Calculated properties

[PET-OMat-S (machine-learned potential)] monoclinic Al1 B4 In1 N3 P3 (space group Cm) (remark: doubtful: the cell and its end members may not have kept one structure): ΔH_mix relative to Al2B4N3P3 (Cm) and In2B4N3P3 (Cm) = 47.40 meV per atom
[GGA-PBE] trigonal Mg1 O2 Zn1 (space group P3m1), (11-20) facet, 4.9 Å film: calculated electronic band gap = 2.18 eV [experiment: Mg0.5Zn0.5O (alloy): band gap 4.5 eV (film)]
[PET-OMat-S (machine-learned potential)] tetragonal La1 Sb1 Te1 (space group P4/nmm), neutral Sb on the Te site, 24-atom cell, from the pure elements: formation energy = 1.75 eV
[GGA-PBEsol] cubic Mg1 Ni1 (space group Pm-3m), (110) facet, 10.6 Å film: density of states N(E) averaged over approximately EF ± 0.2 eV = 0.514 states/eV per atom
[GGA-PBEsol] tetragonal Ag1 Au1 (space group P4/mmm), (101) facet, 9.4 Å film: density of states N(E) averaged over approximately EF ± 0.2 eV = 0.310 states/eV per atom
[RPBE] L21 CuAuZn2: mean atomic volume = 15.1 A^3/atom [experiment: volume 14.38 Å³/atom (diffraction)]
[GGA-PBE] tetragonal cupric oxide (space group P42/mmc), (101) facet, 5.1 Å film: workfunction = 5.57 eV [experiment: CuO (tenorite, C2/c): work function 5.3 eV]
[GGA-PBEsol] ScAlN2 (space group P4/mmm): mean atomic volume = 9.9 A^3/atom
[GGA-PBEsol] hexagonal manganese telluride (space group P63/mmc), neutral C interstitial, 32-atom cell (remark: not the ground state): density of states N(E) averaged over approximately EF ± 0.4 eV = 0.897 states/eV per atom, spin polarization P close to the Fermi level = -32.81 %, net magnetic moment of the simulation cell (spin only) = 56.83 μ_B
[RPBE] hexagonal Ag1 C2 K1 Mo2 (space group P-6m2), Cu substituting for Ag, 1 in 4 (remark: doubtful: it includes the strain energy of another functional's geometry): substitutional energy = 0.22 eV
[GGA-PBEsol] beta-Ti3Au (space group Pm-3n), Cu substituting for Au, 1 in 8: density of states N(E) averaged over approximately EF ± 0.4 eV = 1.109 states/eV per atom
[GGA-PBEsol] CuPt-type Ga2AsSb, neutral As on the Sb site, 28-atom cell, from the pure elements: formation energy = -0.42 eV
[PET-OMat-S (machine-learned potential)] HfTiC2 (space group R-3m): mean atomic volume = 11.4 A^3/atom
[rev-vdW-DF2] trigonal Nb1 S1 Te3 W1 (space group P3m1), neutral W-site vacancy, 24-atom cell: density of states N(E) averaged over approximately EF ± 0.4 eV = 0.819 states/eV per atom
[r2SCAN+D3(BJ)] trigonal Al1 Ga1 Te2 (space group P3m1): a-axis length = 4.072 Å, c-axis lattice parameter = 34.31 Å, ρ_calc = 4.744 g/cc, mean NN distance = 2.570 Å, average spacing between adjacent layers = 8.577 Å
[LDA] B-tantalum pentoxide (space group C2/c), neutral O-site vacancy (site 2 of 3), 28-atom cell, Ta-rich (remark: doubtful: it includes the strain energy of another functional's geometry): formation energy = 2.59 eV
[optB86b-vdW] Sc2GeSiO7 (space group Cm) (remark: doubtful): mh* (harmonic average over directions) = 3.040 m_e
[rev-vdW-DF2] WMoTe4 (space group P-3m1): a-axis length = 3.535 Å, c-axis lattice parameter = 28.17 Å
[GGA-PBE] WPt3 (space group I4/mmm), (100) surface, 7.8 Å film: workfunction = 5.37 eV
[GGA-PBEsol] monoclinic sodium chromite (space group C2/m), neutral Cr on the Na site, 32-atom cell: mean radial displacement of the defect's first coordination shell (positive outward) = -0.028 Å, maximum change in position of a host atom = 0.041 Å
[HSE06@PBE] CaGeN2 (space group I-42d), (110) surface, 5.7 Å film: calculated electronic band gap = 2.89 eV
[LDA] orthorhombic Pd1 Pt1 Si2 (space group Pmc21), (010) facet, 18.2 Å film: density of states N(E) averaged over approximately EF ± 0.2 eV = 0.417 states/eV per atom
[LDA] Y2Sc3N5 (space group R-3m), neutral Sc vacancy (site 1 of 2), 30-atom cell (remark: doubtful: the moment doesn't fit the electron count, so bands are partly filled on this k-mesh): calculated widest DOS gap near the Fermi level EF = 0.479 eV, calculated HOMO-LUMO gap = 0.000 eV
[MACE-MPA-0 (machine-learned potential)] ferroelectric lithium tantalate (space group R3c), (11-20) facet, 7.7 Å film: γ_surf = 1.22 J/m^2